Calculated properties

Compound	Symmetry	System	Method	Average volume per atom [Å³ per atom]	measured
InTe	#225	-3% uniaxial deformation along [001]	DFT (r2SCAN)	29.9	unstrained InTe (Fm-3m): volume = 29.22 Å³/atom (diffraction)